DFT results

| formula | space group | method | E_form [eV per atom] | observed |
|---|---|---|---|---|
| Li2CdTiO4 | I-42m | r²SCAN | -2.4 | - |
| monoclinic NiTeO4 | P2/c | r2SCAN+U | -1.2 | - |
| rhombohedral AgScS2 | R3m | r2SCANh | -1.5 | - |
| triclinic IrP3O9 | P-1 | r2SCAN+rVV10 | -2.0 | - |
| rhombohedral CoAl3O6 | R3 | r²SCAN | -2.8 | - |
| monoclinic AlTa2O6 | P2_1/c | r²SCAN | -3.1 | - |
| TaSiAs | P4/nmm | r²SCAN | -0.5 | - |
| orthorhombic Ta3NbC4 | Cmmm | r²SCAN | -0.7 | - |
| orthorhombic ZrGe2 | Cmcm | r²SCAN | -0.6 | - |
| rhombohedral Y4N3 | R-3m | vdW-DF3-opt2 | -1.7 | - |
| CsPt2Bi2 | I4/mmm | r2SCAN+rVV10 | -0.3 | - |
| Pd6Ag3Te | P2/m | r²SCAN | -0.1 | - |
| rhombohedral Hf3O | R-3c | r²SCAN | -1.5 | - |
| Ra3Co(CN)3 | P63/m | r²SCAN | -0.6 | - |
| orthorhombic ZrNiSb | Pnma | r²SCAN | -0.7 | - |
| monoclinic Lu2Hf2O7 | C2/m | r²SCAN | -3.7 | - |
| monoclinic Cu2CdSiTe2S2 | C2 | r2SCAN+rVV10 | -0.4 | - |
| TiFe | Pm-3m | r²SCAN | -0.2 | formation enthalpy -45 kJ/mol (at 298 K, by solution calorimetry) |
| calcium ferrite-type CaAl2O4 | - | HSE06 | -3.1 | CaAl2O4 (P21/c): formation enthalpy -2327 kJ/mol (298 K) |
| BaZnIn | C2/m | r²SCAN | -0.4 | - |
| anti-Ruddlesden-Popper Ca4Sb2O | I4/mmm | r²SCAN | -1.9 | - |
| Sr6YMn(BO3)6 | P-1 | r2SCAN+U | -3.1 | - |
| Ir11Zn6B5 | Pmm2 | r²SCAN | -0.3 | - |
| LaPd5 | P6/mmm | r²SCAN | -0.6 | - |
| orthorhombic LiGaSe2 | Pna2_1 | HSE06 | -1.0 | - |
| orthorhombic Y3Bi2Te | Immm | r2SCAN+rVV10 | -1.3 | - |
| Y3CuSiSe7 | P63 | r²SCAN | -1.5 | - |
| TiCuSi | Pnma | r²SCAN | -0.6 | - |
| Hf4CuSi3 | Pmm2 | r²SCAN | -0.7 | - |
| TlMgAsO4·6H2O | Pmn21 | r2SCAN+rVV10 | -1.3 | - |
| monoclinic YSc3O6 | P2_1/m | r2SCAN+rVV10 | -3.9 | - |
| orthorhombic Y2Co5B4 | Fmmm | r²SCAN | -0.5 | - |